First-principles data

According to r²SCAN+rVV10, PbHfSe$_{3}$ (No. 62) has a mean atomic volume of 26.7 Å3/atom.
At the DFT-PBE level, ThPt (No. 221) shows a mean atomic volume of 23.9 Å3/atom.
At the DFT-r2SCAN level, LuSc$_{4}$N$_{5}$ (No. 166) shows a mean atomic volume of 11.8 Å3/atom.
According to DFT-HSE06, ZnBe$_{2}$N$_{2}$ (No. 166) has a mean atomic volume of 8.9 Å3/atom.
At the r²SCAN+rVV10 level, cubic CsPbCl$_{3}$ shows a mean atomic volume of 35.6 Å3/atom. In the lab, CsPbCl3 (Pm-3m) shows a volume of 35.22 Å³/atom (diffraction).
At the vdW-DF-cx level, Hf2Br6Cl (P-1) shows a mean atomic volume of 30.3 Å3/atom.
At the DFT-r2SCAN level, CaRh2O4 (P21/m) shows a mean atomic volume of 12.5 Å3/atom. When CaRh2O4 (Pnma) is measured, the volume is 10.48 Å³/atom (diffraction).
According to DFT-r2SCAN, InOCl (No. 129) has a mean atomic volume of 23.8 Å3/atom.
According to r²SCAN+rVV10, Na8HgCd3Br16 (Pm) has a mean atomic volume of 27.8 Å3/atom.
According to HSE06+D3, SrPb$_{2}$O$_{2}$Cl$_{2}$ (No. 12) has a mean atomic volume of 23.2 Å3/atom.
At the DFT-r2SCAN level, antiperovskite K$_{3}$OBr shows a mean atomic volume of 28.0 Å3/atom.
At the DFT-r2SCAN level, LaScSi (No. 139) shows a mean atomic volume of 25.7 Å3/atom.
According to DFT-r2SCAN, NaScMo2O8 (C2/c, no. 15) has a mean atomic volume of 15.7 Å3/atom.
At the r²SCAN+rVV10 level, Ca$_{2}$MgO$_{2}$Cl$_{2}$ (No. 139) shows a mean atomic volume of 16.0 Å3/atom.
At the DFT-r2SCAN level, LaCoGe (P4/nmm) shows a mean atomic volume of 21.0 Å3/atom. Measurements on LaCoGe (P4/nmm) find a volume of 20.60 Å³/atom (diffraction).
According to HSE06+D3, GaAl3As4 (P3m1) has a mean atomic volume of 22.1 Å3/atom.
At the DFT-r2SCAN level, ordered Mg$_{0.5}$Zn$_{0.5}$O (No. 141) shows a mean atomic volume of 9.5 Å3/atom.
According to r²SCAN+rVV10, RbPbBr$_{3}$ (No. 63) has a mean atomic volume of 35.4 Å3/atom.
According to DFT-r2SCAN, Ca2NH (Fd-3m) has a mean atomic volume of 15.9 Å3/atom. Measurements on it find a volume of 16.28 Å³/atom (293 K, diffraction).
According to DFT-r2SCAN, AcCuSi (No. 194) has a mean atomic volume of 23.4 Å3/atom.
At the DFT-r2SCAN level, La3ThON3 (Pm-3m, no. 221) shows a mean atomic volume of 17.8 Å3/atom.
At the r²SCAN+D4 level, ScSBr (No. 59) shows a mean atomic volume of 25.7 Å3/atom.
At the DFT-PBE level, LaN2 (I4/mcm) shows a mean atomic volume of 14.3 Å3/atom.
At the DFT-r2SCAN level, NaCl-type ZrSe shows a mean atomic volume of 20.5 Å3/atom.
At the DFT-r2SCAN level, La$_{2}$Pt (No. 62) shows a mean atomic volume of 31.9 Å3/atom.
At the DFT-r2SCAN level, MgMoN$_{2}$ (No. 194) shows a mean atomic volume of 9.6 Å3/atom. In the lab, MgMoN2 (P63/mmc) shows a volume of 9.68 Å³/atom (298 K, diffraction).
At the DFT-r2SCAN level, Zr$_{2}$RuPdP$_{2}$ (No. 11) shows a mean atomic volume of 15.6 Å3/atom.
At the r²SCAN+rVV10 level, EuAl$_{2}$Ge$_{2}$ (No. 164) shows a mean atomic volume of 21.9 Å3/atom. Experiment gives it a volume of 22.51 Å³/atom (293 K, diffraction).
According to r²SCAN+rVV10, KBrCl2 (Pnma) has a mean atomic volume of 27.7 Å3/atom.
According to DFT-r2SCAN, Heusler YPd$_{2}$Pb has a mean atomic volume of 20.0 Å3/atom. As measured, YPd2Pb (Fm-3m) has a volume of 19.46 Å³/atom (diffraction).
According to DFT-PBE, BaIr2Ga2 (P4/nmm) has a mean atomic volume of 20.5 Å3/atom.
According to r²SCAN+rVV10, LiBiO$_{3}$ (No. 148) has a mean atomic volume of 12.2 Å3/atom.